Calculated properties

formula; space group; case; theory; remark; result; measured
MgSnF6; Fm-3m; -; PET-MAD-S 1.6 (machine-learned potential); -; bulk modulus 81 GPa; -
calcium lanthanum tantalum oxide Ca₂LaTaO₆; C2/m, #12; sheared by +1.12% between the [100] and [010] axes; r²SCAN; -; "energy relative to the unstrained cell 0.101 meV/atom; shear stress 0.202 GPa"; -
TlTeS; P1, #1; biaxially strained by +0.75% in the (001) plane; r²SCAN; doubtful; static dielectric constant 22.8; -
hexagonal zinc monoselenide; -; -; GGA-PBEsol; -; "lowest optical phonon at the zone centre (negative if imaginary) 55.36 cm⁻¹; mean lattice thermal conductivity at 300 K 16.70 W/(m K); lattice thermal conductivity across the c axis at 300 K 16.31 W/(m K); lattice thermal conductivity along the c axis at 300 K 17.48 W/(m K); mean lattice thermal conductivity at 300 K with a single isotope of each element 17.47 W/(m K)"; ZnSe (F-43m): thermal conductivity = 18 W/(m K) (300 K, CVD material), thermal conductivity = 19 W/(m K) (300 K)
PbHgCu₂Se₂Te₂; Fmm2, #42; -; AM05; -; density of states within about 0.2 eV of the Fermi level 0.319 states/eV per atom; -
intermetallic MgPt₂In; I4/mmm, #139; -; optB88-vdW; -; volume 17.0 Å³ per atom; -
intermetallic Ca₄Ni₃PtGa₂; Cm, #8; -; HSE; -; "density of states within about 0.4 eV of the Fermi level 0.386 states/eV per atom; energy of mixing from Ca2Ni2Ga and Ca2Pt2Ga in the Immm structure -6.255 meV/atom"; -
TaCs₂SCl₅; I4mm, #107; -; GGA-PBEsol; -; "lowest optical phonon at the zone centre (negative if imaginary) 44.10 cm⁻¹; mean electronic relative permittivity 3.332; long-wavelength refractive index (mean over directions) 1.825; birefringence (extraordinary less ordinary index) 0.057"; -
Mo2SiP; P4mm; -; HSE; -; volume 13.6 Å³ per atom; -
rubidium lanthanum oxide RbLaO₂; P6₃/mmc, #194; -; r2SCAN+D4; without LO-TO splitting; highest zone-center phonon 440 cm⁻¹; -
ZrTiGe₂Si₂; F222, #22; -; PET-MAD-S 1.6 (machine-learned potential); -; volume 16.3 Å³ per atom; -
manganese hafnium chloride MnHfCl₆; R3̄, #148; -; r²SCAN; -; lowest optical phonon at the zone centre (negative if imaginary) 88.07 cm⁻¹; -